First-principles data

Crystal; Space group; System; experimental value; Theory; Remark; Highest-frequency Γ mode without LO–TO splitting [cm-1]
Ni2Ga; I4/mcm; at a pressure of 8 GPa; -; CHGNet 0.3.0 (machine-learned potential); without LO-TO splitting; 340
RbSrCaO6I; R3; at a pressure of 2.5 GPa; -; r²SCAN; without LO-TO splitting; 740
Sr2RuH6; Fm-3m; -; -; r²SCAN; without LO-TO splitting; 1788
cadmium carbodiimide (CdCN2); R-3m; sheared by +1.5% between the [0001] and [11-20] axes; -; GGA-PBEsol; without LO-TO splitting; 2052
magnesium metagermanate (MgGeO3); P21/m; +3.6% biaxial strain parallel to (001), zero out-of-plane strain; unstrained MgGeO3 (R-3): highest zone-centre phonon = 719 cm⁻¹ (powder, 293 K, Raman spectroscopy); r2SCAN+D3(BJ); without LO-TO splitting; 825
ScAlN2; Pmmm; -; -; PET-OMAD-S (machine-learned potential); without LO-TO splitting; 742
ordered Rb0.5Na0.5ZnBi; P-3m1; -; -; PET-OMat-S (machine-learned potential); without LO-TO splitting; 158
LiScSeTe; R3m; -; -; GGA-PBEsol; without LO-TO splitting; 291
Sn3TeSe5; R3; (0001) in-plane biaxial strain of -0.75%; -; r2SCAN+rVV10; without LO-TO splitting; 244
ordered Cd0.6Zn0.4S0.2Te0.8; Cm; (010) in-plane biaxial strain of -3.6%; -; PET-MAD-S 1.6 (machine-learned potential); without LO-TO splitting; 303
Ge3CO8; P1; same cell size and shape as Si3CO8; -; SevenNet-0 (machine-learned potential); without LO-TO splitting; 1042
Sr2RuGa; R3m; +1.5% biaxial strain parallel to (0001), zero out-of-plane strain; -; HSE; without LO-TO splitting; 224
α-TiCr2; -; (001) in-plane biaxial strain of +3%; -; r²SCAN; without LO-TO splitting; 389
CsCl-type CoSi; Pm-3m; -2.25% biaxial strain in the (001) plane, other dimensions held; unstrained CoSi (B20 cubic, P213): highest zone-centre phonon = 423.4 cm⁻¹ (single crystal, 40 K, inelastic neutron scattering); PET-OMat-S (machine-learned potential); without LO-TO splitting; 307
TiCo2In; Fm-3m; same cell size and shape as HfCo2In; -; SevenNet-l3i5 (machine-learned potential); without LO-TO splitting; 174
CsZnTlF4; I4mm; +2% [001] uniaxial strain; -; r²SCAN; without LO-TO splitting; 393